At the PBE level, the (110) surface of B2 MgY [Pm-3m] (10.8 Å film) shows a calculated band gap of 0.00 eV. According to PBEsol, Ge4ZrNbTi2O16 [I222] has an average nearest-neighbor distance around Nb (CN = 6) of 1.994 angstrom. According to PBEsol, a (110)-oriented surface of rocksalt SrTe [Fm-3m, No. 225] (thickness t = 4.7 Å) has an EA of 2.34 eV. In the lab, SrTe (Fm-3m) shows an electron affinity of 2.4 eV (temperature dependence of conductivity and thermionic emission). According to LDA, monoclinic Sb4SeTe5 [C2/m, No. 12] has a minimum interatomic distance of 2.974 angstrom. According to PBEsol, orthorhombic W2MoSi6 [Fmmm, No. 69] has an atomic volume of 13.3 Å³/atom. At the PET-MAD-S 1.6 (machine-learned potential) level, a (010)-oriented surface of orthorhombic MoP2 [Cmc2_1, No. 36] (thickness t = 5.6 Å) shows a surface energy γ of 1.30 J m⁻². According to LDA, a (010)-oriented surface of orthorhombic CsPbBr3 [Pnma, No. 62] (thickness t = 4.5 Å) has an ionization potential (IP) of 6.30 eV. Measurements on CsPbBr3 (Pnma) find an ionisation energy of 5.8 eV (film). According to PBEsol, a (11-20)-oriented surface of trigonal PdNiSi [P3m1, No. 156] (thickness t = 4.0 Å) has a mean nearest-neighbor separation of 2.323 angstrom, a film thickness (nucleus to nucleus) of 2.828 angstrom and a minimum interatomic distance of 2.259 angstrom.